Simulation summary

LuAP (space group #155) | PBEsol | volume 11 Å³ per atom
ordered Mg$_{0.75}$Zn$_{0.25}$O (space group #215) | PBEsol+D3(BJ) | volume 12 Å³ per atom
Ba2 O6 Ti1 Zr1 (space group #25) | PBE | volume 14 Å³ per atom
CdI2-type magnesium iodide (space group #164) | r2SCAN+D3(BJ) | volume 34 Å³ per atom; vs lab value: volume = 34.18 Å³/atom (150 K, diffraction)
carbon (space group #166) | rev-vdW-DF2 | volume 9 Å³ per atom; vs lab value: C (Fd-3m): volume = 5.67 Å³/atom (303 K, diffraction)
ordered CdSe$_{0.75}$Te$_{0.25}$ (space group #25) | PBE | volume 31 Å³ per atom
W2S3Te (space group Pmn21) | PBE+D3(BJ) | volume 19 Å³ per atom
orthorhombic NiGe (space group Pnma) | PBEsol | volume 13 Å³ per atom; vs lab value: volume = 13.40 Å³/atom (diffraction)
monoclinic wolframite scandium niobate | PBE | volume 12 Å³ per atom
rock-salt hafnium nitride (space group #225) | WC | volume 11 Å³ per atom; vs lab value: volume = 11.53 Å³/atom (diffraction)
WC-type TaC (space group P-6m2) | LDA | volume 11 Å³ per atom; vs lab value: TaC (Fm-3m): volume = 11.04 Å³/atom (diffraction)
ordered Sn$_{0.5}$Ge$_{0.5}$C (space group #8) | PBEsol | volume 14 Å³ per atom